Simulation summary

With PET-OMat-S (machine-learned potential), we obtain for CN2Ta3 (No. 38) (-1.2% biaxial strain parallel to (001)) an energy relative to the unstrained cell of 6.735 meV/atom and a mean in-plane stress, positive in tension of -7.627 GPa.
With PBEsol, we obtain for rock salt SeSn (No. 225) (-2% biaxial strain parallel to (001)) a volume of 25.3 Å³/atom. As measured, unstrained SeSn (Fm-3m) has a volume of 27.27 Å³/atom (diffraction).
Calculations on Al3AsP2 (No. 156) with PET-OMat-S (machine-learned potential) yield a bulk modulus of 77 GPa.
With PBEsol, we obtain for Cd3Ga2Pt3 (No. 25) (at p = 16 GPa) a theoretical band gap of 0.00 eV.
Calculations on TaCo (P-6m2) with PBEsol yield a net magnetic moment of 0.38 μB/atom.
Calculations on HfNbO6Sr2 (No. 123) with PBEsol yield a lowest optical phonon at the zone centre (negative if imaginary) of 43.76 cm⁻¹.
With PBE, we obtain for EuS2Zn (No. 166) a density of 5.584 g/cm³, a mean distance to the nearest neighbour of 2.700 Å, a lattice constant a of 3.926 Å, a lattice constant c of 18.81 Å and a mean distance from the S site to its 6 nearest neighbours of 2.762 Å.
With HSE06@PBE, we obtain for Cs2I6Sn (No. 225) (under uniaxial strain of -1% in the [111] direction) a theoretical smallest direct gap of 0.944 eV.
Calculations on α-BiNbO4 with PBEsol yield a mean electron effective mass of 0.97 m_e.
Calculations on ordered Ge0.375Si0.625 (No. 156) (-0.5% biaxial strain parallel to (0001)) with PBEsol (remark: without LO-TO splitting) yield a highest zone-center phonon frequency of 488 cm-1.
With r2SCAN, we obtain for anatase-type O2Sn (No. 141) a theoretical band gap of 2.34 eV. Measurements on O2Sn (rutile, P42/mnm) find a band gap of 3.7 eV (0 K).
Calculations on S4SnTa (No. 187) with rVV10 yield a lowest optical phonon at the zone centre (negative if imaginary) of -57.38 cm⁻¹.
With rVV10, we obtain for ReS3SeSn (No. 156) a net magnetic moment of 0.15 μB/atom.
With GFN1-xTB (tight binding), we obtain for Si2Sn (No. 44) (in the unit cell of GeSi2) a lowest optical phonon at the zone centre (negative if imaginary) of -43.92 cm⁻¹.
With PBEsol, we obtain for GeSi3 (Cmcm) a volume of 20.6 Å³/atom.
Calculations on O6SnSrTa2 (No. 123) with PBEsol (remark: without LO-TO splitting) yield a highest zone-center phonon frequency of 677 cm-1.
Calculations on ordered NiGe0.25Si0.75 (No. 6) (-1.2% biaxial strain parallel to (001)) with PET-OMat-S (machine-learned potential) yield an energy relative to the unstrained cell of 2.591 meV/atom and a mean in-plane stress, positive in tension of -2.842 GPa.
Calculations on LaSb2FeO6 (R3) (at 5 GPa) with PBEsol yield a lattice constant a of 5.868 Å, a lattice constant c of 13.43 Å, a density of 6.647 g/cm³, a mean distance to the nearest neighbour of 2.060 Å, a shortest distance from O to its first shell of neighbours of 2.001 Å and a longest distance from O to its first shell of neighbours of 2.272 Å.
With GW (G0W0 from PBEsol), we obtain for 4H-CSi (No. 186) (under uniaxial strain of -2.4% in the [0001] direction) a theoretical band gap of 2.94 eV. When unstrained CSi (4H, P63mc) is measured, the band gap is 3.26 eV (below 5 K).
Calculations on wurtzite CdO (P63mc) with LDA (remark: without LO-TO splitting) yield a highest zone-center phonon frequency of 447 cm-1. In the lab, CdO (rocksalt, Fm-3m) shows a highest zone-centre phonon of 262 cm⁻¹ (infrared measurements).
Calculations on NiPt (R-3m) with PBEsol yield a density of states within about 0.2 eV of the Fermi level of 1.557 states/eV per atom, a mean Fermi velocity of 3.188 10⁵ m/s, a spin polarisation near the Fermi level of -66.61 % and a largest spin moment on one atom of 0.822 μB. Experimentally, Ni0.5Pt0.5 (alloy, Fm-3m) has an ordered moment of 0.28 μB (for Ni, magnetic diffuse neutron scattering).
Calculations on a 2D slab of S2W (biaxially strained in plane by +1.2%) with PBE yield an ionization energy of 5.55 eV.
Calculations on F6LiMnZn (No. 150) with PBE+U yield a net magnetic moment of 0.44 μB/atom.
Calculations on HfVN2 (P-6m2) with PBE (remark: doubtful: it includes the strain energy of another functional's geometry) yield a formation energy of -1.15 eV/atom.
With PBEsol, we obtain for O7TaY3 (No. 63) (at p = 16 GPa) (remark: doubtful) a mean electron effective mass of 1.18 m_e.
With HSE06@PBE, we obtain for Br3Cl3Cs2Pb2 (No. 115) (+2% biaxial strain parallel to (001)) a theoretical smallest direct gap of 2.301 eV. When unstrained CsPbBr1.5Cl1.5 (alloy, Pnma) is measured, the band gap is 2.72 eV.
Calculations on Al3FeLa4O12 (No. 229) with PBE (remark: doubtful) yield a lattice constant a of 7.628 Å, a shortest distance from Al to its first shell of neighbours of 1.891 Å and a longest distance from Al to its first shell of neighbours of 1.907 Å.
Calculations on AsAuCs2I6 (No. 123) (P4/mmm chemical order, 33% hetero-pairs) with PET-MAD-S 1.6 (machine-learned potential) yield an energy relative to the Fm-3m order of 7.891 meV/atom.
With PBEsol, we obtain for Al2LaLuO6 (No. 121) (+2.4% biaxial strain parallel to (100)) (remark: doubtful) an energy relative to the unstrained cell of 15.25 meV/atom.
Calculations on A7 Sb (sheared by +4.5% between the [0001] and [1-100] axes) with LDA yield a lowest optical phonon at the zone centre (negative if imaginary) of 77.07 cm⁻¹.
With SevenNet-l3i5 (machine-learned potential), we obtain for TlBiSe2 (R-3m) (+1% biaxial strain in the (0001) plane) a lowest optical phonon at the zone centre (negative if imaginary) of 37.84 cm⁻¹.
With PBEsol, we obtain for GeHfSiTi (No. 6) a formation energy of -0.54 eV/atom.